Calculated properties

211 MAX phase Nb$_{2}$AlC, $\mathrm{Ca_{Nb}}$ defect, 1 in every 16 substituted
functional: r²SCAN
cell length a: 3.125 Å
lattice parameter c: 14.05 Å
average of the 3 shortest interatomic distances from the doping site: 2.389 Å
relative change in volume per atom: 2.041 %

Mg3Ta2TiOs6 (Cmmm)
functional: PET-MAD-S 1.6 (machine-learned potential)
bulk modulus K: 170 GPa

HfPtNiIn (F$\bar{4}$3m)
functional: GGA-PBEsol
bulk modulus K: 176 GPa

YNiGa(010) (Pnma), film 6.4 angstroms in thickness
functional: r²SCAN
theoretical energy gap: 0.00 eV

PdSnSe$_{4}$ (C2/m), $\mathrm{Te_{Se}}$ defect (next to 2 Pd and 1 Sn), 1 in every 24 substituted
functional: r²SCAN+D3(BJ)
cell length a: 11.65 Å
lattice parameter b: 3.794 Å
lattice parameter c: 6.495 Å
average of the 3 shortest interatomic distances from the doping site: 2.726 Å
relative change in volume per atom: 0.968 %

B$_{6}$PAs$_{3}$Sb$_{2}$ (P3m1), $\mathrm{Si_{As}}$ defect (site 1 of 3), 1 in every 12 substituted
functional: GGA-PBEsol
ΔE$_{sub}$: 0.46 eV

chalcopyrite AgGaSe2 (I-42d), Cl substituting for Se, 1 in 16
functional: r²SCAN+D3(BJ)-ATM
theoretical widest band gap in the vicinity of the Fermi level: 0.762 eV
theoretical HOMO-LUMO gap: 0.000 eV
expt.: undoped AgGaSe2 (I-42d): band gap = 1.83 eV

Zn2AlNO2 (Cmc21)
functional: MACE-MPA-0 (machine-learned potential)
remark: without LO-TO splitting
top zone-centre optical mode: 736 cm-1

Cu$_{2}$HgSnSe$_{2}$Te$_{2}$ (C2), $\mathrm{S_{Se}}$ defect, 1 in every 8 substituted
functional: r²SCAN
cell length a: 13.28 Å
lattice parameter b: 6.045 Å
lattice parameter c: 6.036 Å
average of the 4 shortest interatomic distances from the doping site: 2.429 Å
relative change in volume per atom: -0.886 %

ordered W$_{0.75}$Mo$_{0.25}$(100) (I4/mmm), film 4.5 angstroms in thickness
functional: HSE
E$_{vac}$ − E$_{F}$: 4.69 eV

Sn3SiO8 (P2/m)
functional: GGA-PBEsol
average volume per atom: 11.0 Å3/atom

MnFe$_{4}$CoNi$_{2}$ (P2/m), $\mathrm{Mn_{Co}}^{×}$ defect, 32-atom supercell, elemental reference states
functional: r²SCAN
remark: doubtful: it includes the strain energy of another functional's geometry
formation enthalpy: 0.71 eV

Ti3Pt2NiGe3 (P3m1)
functional: GGA-PBEsol
theoretical widest band gap in the vicinity of the Fermi level: 0.827 eV
theoretical HOMO-LUMO gap: 0.827 eV

ordered CdSe$_{0.5}$Te$_{0.5}$ (I$\bar{4}$2d)
functional: TASK
harmonic mean of the directional hole effective masses: 0.349 m_0

Y$_{2}$NO (R$\bar{3}$m), $\mathrm{As_{N}}$ defect, 1 in every 7 substituted
functional: r²SCAN
cell length a: 3.486 Å
lattice parameter c: 17.00 Å
average of the 6 shortest interatomic distances from the doping site: 2.625 Å
relative change in volume per atom: 4.953 %

MnPd$_{4}$(110) (I4/m), film 8.6 angstroms in thickness
functional: r²SCAN
remark: not the ground state
magnetic moment: 1.08 μ_B/atom

Y$_{10}$Sn$_{3}$Te$_{3}$ (P$\bar{6}$2m), $\mathrm{Te_{i}}^{×}$ defect, 32-atom host supercell
functional: GGA-PBEsol
density of states within about 0.4 eV of the Fermi energy: 0.756 states/eV per atom

Ge3N4 (I41/amd)
functional: r²SCAN
cell length a: 5.815 Å
lattice parameter c: 8.222 Å

Hf$_{2}$Cr$_{3}$Si (P6$_{3}$/mmc), $\mathrm{Zr_{Hf}}$ defect, 1 in every 12 substituted
functional: GGA-PBEsol
ΔE$_{sub}$: 0.07 eV

ZrTiVSe$_{6}$ (Cm)
functional: LDA
density of states within about 0.4 eV of the Fermi energy: 0.580 states/eV per atom
spin polarisation near the Fermi level: 27.91 %
maximum site-projected spin moment: 0.683 μ_B

VCoSi (Pnma)
functional: GGA-PBEsol
average volume per atom: 11.8 Å3/atom
expt.: volume = 12.23 Å³/atom (293 K, diffraction)

CdZn$_{5}$S$_{4}$Te$_{2}$ (P3m1), $\mathrm{Bi_{Te}}$ defect (site 1 of 2), 1 in every 8 substituted
functional: DSH
remark: doubtful: a missing or small moment may come from starting with too little spin, or none
theoretical HOMO-LUMO gap: 0.000 eV
net spin magnetisation per cell: 0.000 μ_B
maximum site-projected spin moment: 0.000 μ_B

Ni$_{9}$Ga$_{3}$BC$_{2}$ (P$\bar{3}$m1)
functional: PET-OMat-S (machine-learned potential)
max. Γ phonon freq. (computed cell): 715.5 cm-1

Ag$_{4}$Al$_{3}$(11$\bar{2}$0) (R$\bar{3}$m), film 7.2 angstroms in thickness
functional: GGA-PBEsol
surface energy per unit area: 1.14 J/m²

K$_{2}$CdSn (Cmcm), $\mathrm{Sn_{Cd}}^{×}$ defect, 32-atom host supercell
functional: SCAN+rVV10
remark: doubtful: the moment doesn't fit the electron count, so bands are partly filled on this k-mesh
theoretical HOMO-LUMO gap: 0.000 eV

HgI$_{2}$Cl (P1), $\mathrm{Se_{I}}$ defect (site 3 of 4), 1 in every 16 substituted
functional: r²SCAN+D4
net spin magnetisation per cell: 1 μ_B
maximum site-projected spin moment: 0.424 μ_B

ilmenite-type ZnSiO3 (R-3), Cr substituting for Si, 1 in 8
functional: HSE
theoretical HOMO-LUMO gap: 2.338 eV
net spin magnetisation per cell: 2 μ_B
maximum site-projected spin moment: 2.034 μ_B

Zr$_{4}$InC$_{2}$S(11$\bar{2}$0) (P$\bar{6}$m2), film 8.4 angstroms in thickness
functional: HSE
density of states within about 0.2 eV of the Fermi energy: 0.459 states/eV per atom

LaGe3 (R-3m), neutral La vacancy (site 2 of 2), 48-atom cell
functional: GGA-PBEsol
density of states within about 0.4 eV of the Fermi energy: 0.461 states/eV per atom

ordered Ba$_{0.5}$Ca$_{1.5}$Pt$_{3}$Cu (R3m)
functional: GGA-PBEsol
theoretical energy gap: 0.00 eV

LiTaCoAl (F$\bar{4}$3m), $\mathrm{Ta_{Li}}^{×}$ defect, 32-atom host supercell
functional: LDA
net spin magnetisation per cell: 0.008 μ_B
maximum site-projected spin moment: 0.002 μ_B

Mg$_{2}$SiO$_{4}$ (I$\bar{4}$2d), $\mathrm{V_{O}}^{×}$ defect, 56-atom host supercell
functional: DD-RSH-CAM
theoretical widest band gap in the vicinity of the Fermi level: 6.196 eV
theoretical HOMO-LUMO gap: 6.196 eV
expt.: undoped Mg2SiO4 (forsterite, Pnma): optical gap = 7.5 eV (single crystal, onset of absorption, possibly excitonic, band gap may be higher, optical transmission)